Calculated properties

Crystal & Symmetry & System & Method & Result & experimental value \\
\hline
MnSb2O6 & P42/mnm & - & r²SCAN & average volume per atom 11.7 A^3/atom & MnSb2O6 (P321): volume 11.75 Å³/atom (diffraction) \\
orthorhombic Ca1 Cu2 Ga1 & Pnma & - & r²SCAN & magnetization M 0.00 μB/atom & - \\
monoclinic Bi1 Br1 Cd1 S2 & C2/m & - & DD-r2SCANH with spin-orbit coupling & E$_g$^dir − E$_g$ (DD-r2SCANH) 0.01 eV & - \\
monoclinic Au1 F4 Li1 & C2/c & - & r²SCAN & mass density 6.04 g/cc; energy above the convex hull of competing phases -92 meV atom⁻¹; cohesive energy per atom 3.34 eV atom⁻¹ & - \\
(111)-oriented cubic Lu1 Re2 surface & Fd-3m & - & r²SCAN & E$_{vac}$ − E$_F$ 2.76 eV & - \\
tetragonal Pd4 Sn1 & I4/m & - & PBE & theoretical band gap 0.00 eV & - \\
tetragonal Au1 K1 Se2 & P4/mbm & - & HSEsol & average volume per atom 27.2 A^3/atom & volume 27.16 Å³/atom (diffraction) \\
rhombohedral Al1 Gd1 O3 & R-3c & - & HSE06 & theoretical direct gap E$_g$^dir 6.57 eV & Al1 Gd1 O3 (Pnma): optical gap 7.08 eV (host exciton energy) \\
monoclinic Ir1 P1 Se1 & P2$_1$/c & spin-restricted & r²SCAN & mass density 10.11 g/cc; cohesive energy per atom 4.93 eV atom⁻¹; density of states at the Fermi energy 0.02 per eV per atom & Ir1 P1 Se1 (pyrite-type derivative): density 10.3 g/cm³ (298 K, ordered, X-ray density) \\
CsAgZnS2 & Cmme & - & r2SCAN+rVV10 & average volume per atom 25.7 A^3/atom & - \\
rhombohedral Al1 F6 Tl3 & R-3 & - & AFQMC on the volume (with the RPA's size correction and r2SCAN+rVV10's curve) & AFQMC atomic volume 17.42 A^3/atom; bulk modulus K calculated with AFQMC 37 GPa & - \\
wurtzite LaN & - & - & PBE & magnetization M 0.00 μB/atom & - \\
K3RhF6 & Fm-3m & - & r²SCAN & average volume per atom 17.2 A^3/atom & - \\
hexagonal Mo1 P2 Ti1 & P-6m2 & - & r2SCAN+rVV10 & theoretical band gap 0.00 eV & - \\
rhombohedral Bi1 Na1 O6 Tc2 & R32 & - & HSE06 & magnetization M 0.00 μB/atom & - \\
MnO & P42/mnm & - & r2SCAN+U & mass density 4.23 g/cc & MnO (manganosite, Fm-3m): density 5.36 g/cm³ (specific gravity of mineral) \\